Benchmark for cubic perovskite CaSnO3 (Pm-3m)

Lattice constant a
- calculated, HSE: 4.013 Å
- calculated, DFT-LDA: 3.983 Å
- calculated, GGA-PBE: 4.064 Å
- calculated, GGA-PBEsol: 4.023 Å
- calculated, r²SCAN: 4.016 Å
- experiment: 3.8 Å (diffraction)

Volume
- calculated, rigid-ion Morse (force field): 12.94 Å³/atom
- calculated, HSE: 12.92 Å³/atom
- calculated, SCAN: 12.92 Å³/atom
- calculated, GGA-PBEsol: 13.02 Å³/atom
- calculated, revTPSS: 13.35 Å³/atom
- calculated, r²SCAN+D3(BJ): 12.89 Å³/atom
- calculated, CHGNet 0.3.0 (machine-learned potential): 13.45 Å³/atom
- calculated, SevenNet-l3i5+D3(BJ) (machine-learned potential): 13.2 Å³/atom
- calculated, OFR2: 12.99 Å³/atom
- calculated, DFT-LDA: 12.64 Å³/atom
- calculated, r²SCAN: 12.99 Å³/atom
- calculated, GGA-PBE: 13.45 Å³/atom
- calculated, PW91: 13.38 Å³/atom
- calculated, RPBE: 13.97 Å³/atom
- experiment: 10.97 Å³/atom (diffraction)